Calculated properties

## monoclinic BaGe3Te4 (Pm, No. 6), -0.75% isotropic strain within the (100) plane
r2SCAN results
mean electron mass: 0.28 m_e

## C5H7N11O6 (P-1), at 1 GPa
TM results
remark: doubtful
hole mass (harmonic mean over directions): 8.578 m_e

## tetragonal YRh2B2C (I4/mmm, No. 139), under an applied pressure of 20 GPa
optB88-vdW results
lowest optical phonon at the zone centre (negative if imaginary): 128.4 cm⁻¹

## ZnSiP2 (Pna21), -1.5% uniaxial strain along [100]
MACE-MPA-0 (machine-learned potential) results
energy relative to the unstrained cell: 1.472 meV/atom
uniaxial stress, positive in tension: -1.602 GPa

## WMoS3Te, isolated sheet, both in-plane lattice constants changed by +0.8%
WC results
remark: doubtful
ionization energy: 5.81 eV

## monoclinic Y6Si2PTe3 (C2/m, No. 12), +3% isotropic strain within the (001) plane
PET-OMat-S (machine-learned potential) results
volume: 27.9 Å³/atom

## CdI2-type VTe2, spin-unpolarized
r2SCAN+D3(BJ) results
volume: 24.9 Å³/atom
measured: VTe2 (C2/m): volume 24.47 Å³/atom (diffraction)

## rhombohedral Mg2RhCuO6 (R3, No. 146)
PET-OMat-S (machine-learned potential) results
remark: without LO-TO splitting
top optical phonon: 581 cm-1

## orthorhombic V6CrOsRu4 (Immm, No. 71)
AM05 results
density of states within about 0.4 eV of the Fermi level: 1.110 states/eV per atom

## monoclinic NiSi (C2/m, No. 12)
r2SCAN+SOC results
calculated band gap: 0.00 eV
measured: NiSi (Pnma): band gap 0 eV (a metal, no gap)

## hexagonal KSnAs (P6_3mc, No. 186), +2% isotropic strain within the (10-10) plane
r2SCAN results
lattice constant c: 13.07 Å
density: 3.951 g/cm³
mean distance to the nearest neighbour: 2.927 Å
shortest distance from Sn to its first shell of neighbours: 2.722 Å
longest distance from Sn to its first shell of neighbours: 2.750 Å
strain normal to the (10-10) plane: -1.063 %
measured: unstrained KSnAs (P63mc): a = 4.102, c = 12.816 Å (diffraction)

## hexagonal Hf3Pt2NiAl3 (P-62m, No. 189), [0001] axis strained uniaxially by +0.8%
r2SCAN results
volume: 16.8 Å³/atom